Computed values

trigonal GaAlP2 (No. 156) by GFN1-xTB (tight binding) → average volume per atom 21.9 Å³ per atom
galena (PbS) by DFT (PBEsol) → G_VRH 33.17 GPa, VRH Young's modulus 84.10 GPa, elastic tensor component C11 149.0 GPa, elastic tensor component C12 15.96 GPa, elastic tensor component C44 19.98 GPa; vs measured: shear modulus 33 GPa (cubic, polycrystal, 293 K, isotropic average from single-crystal data), Young's modulus 68.95 GPa (polycrystal, resonant ultrasound spectroscopy), C11 126 GPa (cubic, single crystal, 298 K), C12 29.8 GPa (cubic), C44 24.8 GPa (300 K)
cubic AgMo3 (No. 221), cell parameters taken from AgAl3 by DFT (PBEsol) → average nearest-neighbor distance 2.852 Å, average nearest-neighbor distance at the 12-coordinate Mo site 2.852 Å
rutile ZnF2 (No. 136) by GW (G₀W₀@PBE) → computed minimum direct band gap 7.141 eV; vs measured: band gap 7.0 eV
SrMg2N2 (P-3m1), +1.6% uniaxial strain along [11-20], other dimensions held by DFT (PBEsol) → average nearest-neighbor distance 2.278 Å, shortest Mg–X distance (X in the first shell) 2.165 Å, longest Mg bond length in the first coordination shell 2.233 Å
cubic Li3Sb, -2.25% axial strain in the [111] direction by GW (G₀W₀@PBE) → computed minimum direct band gap 3.235 eV; vs measured: Li3Sb (Fm-3m): smallest direct gap 3.1 eV (film, optical)
rhombohedral GeC (No. 166) by DFT (PBEsol) → conduction-band effective mass 0.30 m_e
RuIrAgMo (P3m1) by DFT (r2SCAN) (remark: without LO-TO splitting) → highest-frequency Γ mode without LO–TO splitting 258 cm⁻¹
gray antimony (Sb), (10-10) biaxial strain, ε = -1% by DFT (PBEsol) → average volume per atom 29.5 Å³ per atom; vs measured: unstrained Sb (R-3m): volume 30.21 Å³/atom (299 K, diffraction)
α-GaN, (0001) biaxial strain, ε = -0.75% by HSE06@PBE → computed VBM–CBM gap 3.26 eV; vs measured: unstrained GaN (P63mc): band gap 3.44 eV (direct)
spinel Mg2SiO4, at a pressure of 5 GPa by revTPSS → conduction-band effective mass 0.38 m_e
RbO3Br (R3m), +1% biaxial strain in the (0001) plane by DFT (PBEsol) → computed minimum direct band gap 3.761 eV
CuAu-ordered InGaP2 (No. 115), (001) biaxial strain, ε = +1% by AM05 → orientationally averaged effective hole mass (harmonic average) 0.164 m_e, strain energy Es 1.472 meV per atom, mean in-plane stress (negative in compression) 1.068 GPa
graphite (C) (P63/mmc), +1% biaxial strain in the (0001) plane by GFN1-xTB (tight binding) → strain energy Es 7.785 meV per atom, mean in-plane stress (negative in compression) 14.27 GPa
rhombohedral HfSiC2 (No. 160) by DFT (PBEsol) (remark: doubtful) → static relative permittivity 17.0
L12 Pd3Au by DFT (PBEsol) → Γ-point frequency of the computational cell's topmost phonon branch 210.8 cm⁻¹, ΔH_mix from the Fm-3m end members Pd and Au -46.23 meV per atom